| Crystal | Space group | System | experiment | Theory | Volume [Å³ per atom] |
|---|---|---|---|---|---|
| In3PSb2 | I4/mmm | ε_[001] = +0.8%, uniaxial | - | PET-OMAD-S (machine-learned potential) | 25.3 |
| Zr6CN3 | R3 | ε_[0001] = +0.75%, uniaxial | - | PET-OMAD-S (machine-learned potential) | 14.3 |
| Sc2AsPO8 | I-4m2 | ε_[100] = +2%, uniaxial | - | SevenNet-0+D3(BJ) (machine-learned potential) | 11.3 |
| NbCrCSi | R3m | under 6 GPa pressure | - | PBE+rVV10L | 12.2 |
| CsBrF | I4/mmm | (001) in-plane biaxial strain of -1.5% | - | PBE | 29.8 |
| ordered Sn0.2Ge0.8S0.2Te0.8 | R3m | - | - | LDA | 25.8 |
| NbMoS4 | Cm | - | - | rev-vdW-DF2 | 18.6 |
| Ge | P43212 | - | volume 20.45 Å³/atom (diffraction) | optB88-vdW | 22.0 |
| Ba2ZrTiO6 | P4/mmm | - | - | PBE | 14.1 |
| ordered Hf0.25Zr0.25Ti0.5Se2 | P3m1 | (0001) in-plane biaxial strain of +1% | - | r2SCAN+D3(BJ) | 23.9 |
| Co | Fm-3m | +1% biaxial strain in the (110) plane | unstrained Co (Fm-3m): volume 11.13 Å³/atom (diffraction) | PBE | 11.0 |
| ZnSiN2 | R-3m | -2% biaxial strain in the (0001) plane | - | PBE | 8.5 |
| B27 FeB | - | - | volume 8.23 Å³/atom (300 K, diffraction) | PET-OMat-S (machine-learned potential) | 8.0 |
| Rb2Bi2Fe2O7 | P-3m1 | - | - | PBE+U | 21.4 |
| In8N5P3 | P3m1 | -3% biaxial strain in the (0001) plane | - | PBE | 18.7 |
| SbGa3AlP5 | R3m | - | - | PBEsol | 21.8 |